Simulation summary

BaPtZnAl2 (I4mm) by PBEsol => resistivity–mean free path product in the basal plane 9.429 10⁻¹⁶ Ω m², ρλ along the c-axis 20.33 10⁻¹⁶ Ω m², Poisson's ratio (Voigt–Reuss–Hill average) 0.346, longitudinal acoustic velocity (polycrystalline average) 3.717 km s⁻¹, S-wave velocity of the polycrystalline material 1.802 km s⁻¹, ΘD (elastic) 218.0 K
Ta3Si (I4/mmm), lattice parameters set to Zr3Si values by r2SCAN => resistivity–mean free path product in the basal plane 10.16 10⁻¹⁶ Ω m², ρλ along the c-axis 12.40 10⁻¹⁶ Ω m²
MoCu2 (R-3m) by PBEsol => resistivity–mean free path product in the basal plane 5.900 10⁻¹⁶ Ω m², ρλ along the c-axis 7.764 10⁻¹⁶ Ω m²
ordered ScTe0.5Se0.5 (P-6m2), [0001] axis strained uniaxially by +1.5% by PBEsol => resistivity–mean free path product in the basal plane 21.54 10⁻¹⁶ Ω m², ρλ along the c-axis 15.42 10⁻¹⁶ Ω m², strain-induced change in total energy 1.483 meV atom⁻¹, uniaxial stress σ (positive in tension) 1.163 GPa
BaIr2As2 (I4/mmm) by PBEsol => resistivity–mean free path product in the basal plane 15.92 10⁻¹⁶ Ω m², ρλ along the c-axis 12.94 10⁻¹⁶ Ω m², Poisson's ratio (Voigt–Reuss–Hill average) 0.295, longitudinal acoustic velocity (polycrystalline average) 3.826 km s⁻¹, S-wave velocity of the polycrystalline material 2.062 km s⁻¹, ΘD (elastic) 249.1 K; vs observed: Debye temperature 202 K (polycrystal, calorimetric, T³ term of the heat capacity)
Sr2PdAg (P4/mmm) by r2SCAN => resistivity–mean free path product in the basal plane 15.84 10⁻¹⁶ Ω m², ρλ along the c-axis 18.66 10⁻¹⁶ Ω m²
V2PdCu (P4/mmm), on the lattice of V2NiCu by PBEsol => resistivity–mean free path product in the basal plane 4.975 10⁻¹⁶ Ω m², ρλ along the c-axis 10.06 10⁻¹⁶ Ω m²
HfAu5 (P-62m) by PBEsol => resistivity–mean free path product in the basal plane 16.54 10⁻¹⁶ Ω m², ρλ along the c-axis 8.618 10⁻¹⁶ Ω m², Poisson's ratio (Voigt–Reuss–Hill average) 0.397, longitudinal acoustic velocity (polycrystalline average) 3.484 km s⁻¹, S-wave velocity of the polycrystalline material 1.441 km s⁻¹, ΘD (elastic) 187.3 K
VMo2N3 (R32) by PBEsol => resistivity–mean free path product in the basal plane 7.739 10⁻¹⁶ Ω m², ρλ along the c-axis 5.905 10⁻¹⁶ Ω m², Poisson's ratio (Voigt–Reuss–Hill average) 0.246, longitudinal acoustic velocity (polycrystalline average) 9.005 km s⁻¹, S-wave velocity of the polycrystalline material 5.227 km s⁻¹, ΘD (elastic) 818.2 K
MoVIr2 (P4/mmm), lattice parameters set to NbVIr2 values by r2SCAN => resistivity–mean free path product in the basal plane 5.405 10⁻¹⁶ Ω m², ρλ along the c-axis 10.89 10⁻¹⁶ Ω m²
IrPd (P4/mmm) by r2SCAN => resistivity–mean free path product in the basal plane 5.005 10⁻¹⁶ Ω m², ρλ along the c-axis 4.862 10⁻¹⁶ Ω m²
NiCo2Ge2 (P3m1) by PBEsol => resistivity–mean free path product in the basal plane 8.593 10⁻¹⁶ Ω m², ρλ along the c-axis 18.79 10⁻¹⁶ Ω m², Poisson's ratio (Voigt–Reuss–Hill average) 0.329, longitudinal acoustic velocity (polycrystalline average) 5.832 km s⁻¹, S-wave velocity of the polycrystalline material 2.942 km s⁻¹, ΘD (elastic) 423.5 K